DFT results

compound  symmetry  case  functional  volume [Å³/atom]  experiment
TlGaO2  P212121  -  r2SCAN meta-GGA  15.9  -
Ru3AlSn2  P-3m1  -  r2SCAN meta-GGA  15.3  -
MnF2  I4/m  -  r2SCAN+U  16.6  MnF2 (P42/mnm): volume = 13.11 Å³/atom (diffraction)
CuSe2Cl  P21/c  -  r2SCAN+rVV10  23.3  -
LaLuSeS2  Pnma  -  DFT (PBE)  24.8  -
LiIr2O3(OH)3  Cm  -  r2SCAN+D4  9.4  -
Rb2CrCl4  I4/mmm  -  r2SCAN+rVV10  32.0  volume = 29.78 Å³/atom (diffraction)
CoRu2Be3  P63/mmc  -  r2SCAN meta-GGA  9.8  -
CuPtO2  Pmna  -  DFT (PBE)  12.2  -
NpGaGe  Cc  -  r2SCAN meta-GGA  21.6  -
YCuTeS  P21/c  -  r2SCAN+D4  21.4  -
alpha-Mg3Sb2  -  -  r2SCAN meta-GGA  26.1  volume = 26.18 Å³/atom (diffraction)
Cs2PdF6  P-3m1  -  r2SCAN+rVV10  17.8  Cs2PdF6 (Fm-3m): volume = 20.25 Å³/atom (diffraction)
BaAgSi  P-6m2  -  r2SCAN+rVV10  27.6  -
MoI2Cl  Cmcm  -  r2SCAN+rVV10  32.7  -
β-NaFeO2-type CdGeN2  -  -  r2SCAN+D4  13.0  -
Sc2RhPd  Fm-3m  -  DFT (PBE)  17.5  -
YCoAl  Cmcm  -  r2SCAN meta-GGA  17.8  -
LiFeO2  R-3m  -  r2SCAN+U  8.2  -
BaBeSi2O6  P1  -  r2SCAN meta-GGA  12.0  -
perovskite KVF3  -  -  r2SCAN+U  14.2  volume = 14.10 Å³/atom (diffraction)
Ba2UO5  C2/c  NSP calculation  DFT (PBE)  21.5  -
Sc2Ni2SnTe  P-4m2  -  DFT (PBE)  19.2  -
CaEu3S4  Pm-3m  -  r2SCAN meta-GGA  24.8  -
KMn3O6  C2/m  -  r2SCAN meta-GGA  11.8  -
K2PdCl6  I4/mmm  -  r2SCAN meta-GGA  25.2  K2PdCl6 (Fm-3m): volume = 24.86 Å³/atom (diffraction)
In2ThF6  P1  -  HSE06 hybrid DFT  19.7  -
SnSe  Cmcm  -  DFT (PBE)  27.8  SnSe (Fm-3m): volume = 27.27 Å³/atom (diffraction)
HoAl3  P63/mmc  -  DFT (PBE)  19.5  HoAl3 (R-3m): volume = 18.98 Å³/atom (diffraction)
Na2IrO4  P21/c  -  r2SCAN+rVV10  11.9  -
Cs3AsO4  I-42m  -  DFT (PBE)  25.5  Cs3AsO4 (Pnma): volume = 23.30 Å³/atom (diffraction)
BaSrCo2O5  Pmmm  -  r2SCAN+U  13.2  -